Calculated properties

Within r2SCAN+U, Mn3As2 (manganese arsenide) (#164) is found to have a largest atomic moment of 4.52 μB, a magnetisation of 0.00 T and a lead of parallel spins over the best other order of -225.4 meV per magnetic atom. When Mn3As2 (C2/m) is measured, the ordered moment is 4.48 μB (for Mn, give or take 0.13, the largest of four Mn sites, at 3 K, by neutron diffraction, on a powder) and the saturation moment per atom is 0.1938 μB (magnetometry). TlMnO3 (thallium manganese oxide) (#62) was studied in r2SCAN+U, where its largest atomic moment equals 3.51 μB, its magnetisation equals 0.81 T, its size of the spin polarisation at Fermi level equals 83 % and its lead of parallel spins over the best other order equals 25.3 meV per magnetic atom. Within r²SCAN, FeRhAs (iron rhodium arsenide) (#62) is found to have a largest atomic moment of 2.82 μB, a magnetisation of 0.00 T, a size of the spin polarisation at Fermi level of 0.0 % and a lead of parallel spins over the best other order of -11.4 meV per magnetic atom. Within r²SCAN, CrRuAs (Pnma) is found to have a largest atomic moment of 3.28 μB, a magnetisation of 0.00 T, a size of the spin polarisation at Fermi level of 0.0 % and a lead of parallel spins over the best other order of -228.6 meV per magnetic atom. Cr5O8 (R-3m) was studied in r²SCAN, where its largest atomic moment equals 2.41 μB, its magnetisation equals 0.17 T, its size of the spin polarisation at Fermi level equals 100 % and its lead of parallel spins over the best other order equals -76 meV per magnetic atom. Tl2MnCr2O6 (thallium manganese chromium oxide) (#15) was studied in r2SCAN+rVV10 (remark: the magnetic order is undecided), where its largest atomic moment equals 2.54 μB, its magnetisation equals 0.00 T and its lead of parallel spins over the best other order equals -32 meV per magnetic atom. Within r2SCAN+U, CeU2O6 (cerium uranium oxide) (#164) (remark: the magnetic order is undecided) is found to have a largest atomic moment of 1.49 μB, a magnetisation of 0.38 T, a size of the spin polarisation at Fermi level of 100 % and a lead of parallel spins over the best other order of 3 meV per magnetic atom. Within r²SCAN, LaVSb3 (lanthanum vanadium antimonide) (#57) is found to have a largest atomic moment of 2.09 μB, a magnetisation of 0.00 T, a size of the spin polarisation at Fermi level of 0.0 % and a lead of parallel spins over the best other order of -68 meV per magnetic atom. Na3Mn2O5 (sodium manganese oxide) (#1) was studied in r2SCAN+U (remark: the magnetic order is undecided), where its largest atomic moment equals 3.40 μB, its magnetisation equals 0.78 T and its lead of parallel spins over the best other order equals 0.0 meV per magnetic atom. Within r2SCAN+rVV10, the Ba-Ca-In-Bi compound Ba3Ca3InBi2 (#189) is found to have a largest atomic moment of 0.07 μB, a magnetisation of 0.03 T, a size of the spin polarisation at Fermi level of 93 % and a lead of parallel spins over the best other order of 17 meV per magnetic atom. Within r2SCAN+U, Cl2CuF4Ti (#119) (remark: the magnetic order is undecided) is found to have a largest atomic moment of 0.58 μB, a magnetisation of 0.08 T, a size of the spin polarisation at Fermi level of 77 % and a lead of parallel spins over the best other order of 0.0 meV per magnetic atom. schreibersite (triiron phosphide) was studied in r²SCAN, where its largest atomic moment equals 2.66 μB, its magnetisation equals 1.79 T, its size of the spin polarisation at Fermi level equals 36 % and its lead of parallel spins over the best other order equals 49 meV per magnetic atom. Measurements on it find an ordered moment of 2.12 μB (for Fe, neutron diffraction) and a saturation magnetisation of 1.19 T (tetragonal, 293 K). Within r2SCAN+U, Na5Fe3O8 (sodium iron oxide) (#35) is found to have a largest atomic moment of 3.91 μB. iron vanadate-IV was studied in r2SCAN+U, where its largest atomic moment equals 3.91 μB, its magnetisation equals 0.00 T and its lead of parallel spins over the best other order equals -28 meV per magnetic atom. As measured, FeVO4 (P-1) has an ordered moment of 4.51 μB (for Fe, the largest of three sites, along the ellipse's major axis, at 2 K, by neutron diffraction). CClGd2 (#166) was studied in r²SCAN, where its largest atomic moment equals 7.02 μB, its magnetisation equals 2.10 T, its size of the spin polarisation at Fermi level equals 15 % and its lead of parallel spins over the best other order equals 2 meV per magnetic atom. F4Fe2NiO2 (#136) was studied in r2SCAN+U, where its largest atomic moment equals 3.91 μB, its magnetisation equals 0.00 T and its lead of parallel spins over the best other order equals -76 meV per magnetic atom.